Calculated properties

Calculations on NaAsF4 (Pmn2_1) with r2SCAN meta-GGA (remark: doubtful) yield a hole mass (harmonic mean over directions) of 3.317 m_e.
With DFT (PBEsol), we obtain for NiMoO4 (Cmcm) (parallel spins) a net moment of 0.33 μB per atom.
Calculations on Li2CdSiS2Se2 (Pm) with DFT-LDA (remark: doubtful: it includes the strain energy of another functional's geometry) yield an energy relative to the Fmm2 order of 1.208 meV/atom.
Calculations on ZrNbGaC (P-6m2) (P-6m2 order with 0% unlike pairs) with PET-OMat-S (machine-learned potential) yield a volume of 15.9 Å³ per atom.
Calculations on LaScAl2O6 (P-3m1) with evGW0@r2SCAN yield a calculated band gap of 5.44 eV.
Measurements on TiO2 (Pbcn) find a band gap of 3.18 eV (powder, nanostructure, valence-loss EELS and UV-VIS diffuse reflectance). Calculations on TiO2-II (Pbcn) with HSE06 hybrid DFT yield a calculated band gap of 4.13 eV.
Measurements on unstrained PbO (P4/nmm) find a smallest direct gap of 2.84 eV (300 K, optical absorption). With GLLB-SC, we obtain for alpha-PbO (P4/nmm) (+2% uniaxial strain along [100]) a calculated smallest direct gap of 3.768 eV.
Experiment gives Cr3Si (Pm-3n) a Debye temperature of 439 K (film, Bloch-Grüneisen fit with parallel resistor, resistivity fit). Calculations on Cr3Si (Fm-3m) with DFT (PBEsol) yield an elastic Debye temperature of 551.3 K.
Calculations on CuPtNi2Al2 (Amm2) (-1.6% axial strain in the [001] direction) with PET-OMat-S (machine-learned potential) yield an energy relative to the unstrained cell of 1.178 meV/atom and a uniaxial stress, positive in tension of -1.754 GPa.
With PBEsol+DMFT, we obtain for Mg2CrN3 (C2/c) (lattice parameters set to Mg2WN3 values) a largest lasting moment of a d shell in the paramagnet of 1.025 μB, a largest instantaneous moment of a d shell of 1.934 μB and a mass enhancement of the quasiparticles of 3.173.
With HSEsol, we obtain for KRbSe2O8F2 (P1) (under biaxial strain of -1% in the (010) plane) a calculated band gap of 5.18 eV.
Calculations on Hf2Ga3 (Cmcm) with MS-PBEl yield an energy of formation of -0.46 eV per atom.
Calculations on NiPd3InSb (P3m1) with HSEsol yield a calculated band gap of 0.00 eV.
With PET-OMAD-S+D3(BJ) (machine-learned potential), we obtain for C10H10Cl2HgN6O2 (P-1) (4.5 GPa) (remark: without LO-TO splitting) a top optical phonon of 3285 cm⁻¹.
Calculations on Pb3CdS4 (P-43m) with PET-OMat-S (machine-learned potential) yield a volume of 33.7 Å³ per atom.
With r2SCAN0, we obtain for C4O6 (P2_1/c) a calculated band gap of 5.84 eV.